First-principles data

crystal	symmetry	system	theory	average volume per atom [Å3/atom]	lab value
SrC2-II	-	-	SevenNet-0 (machine-learned potential)	19	volume 19.25 Å³/atom (diffraction)
YZrCu2Al2	P-6m2	-	optB88-vdW	18	-
Lu3C2	P-3m1	-	r2SCAN+SOC	19	-
TiSi4C5	Imm2	-	PET-OMAD-S (machine-learned potential)	11	-
ZrTiS4	P-3m1	-1.5% biaxial strain in the (0001) plane	LDA	19	-
K2AgYI6	R3	-	PBEsol	39	-
LaNbO4	I41/a	+3% uniaxial strain along [001]	PBEsol	14	unstrained LaNbO4 (C2/c): volume 13.95 Å³/atom (diffraction)
Ga2BAlN3Sb	Pm	-	PBEsol	13	-
ceria (CeO2)	Fm-3m	+0.8% uniaxial strain along [110]	PBEsol	13	unstrained CeO2 (Fm-3m): volume 13.19 Å³/atom (295 K, diffraction)
CsCl-type CoSi	Pm-3m	-	PET-OMat-S (machine-learned potential)	11	-
ordered Mg0.75Cd0.25Ge2	R-3m	-	PBEsol	21	-
Si7C	Pm	-	GFN1-xTB (tight binding)	19	-
BaSb2O6	C2/m	-	LDA	16	BaSb2O6 (P-31m): volume 15.59 Å³/atom (294 K, diffraction)
KAgH3	I4/mmm	-	BEEF-vdW	15	-
In2GeO	R-3m	-	AM05	19	-
BaPtSn2	R-3m	-	r2SCAN+SOC	28	-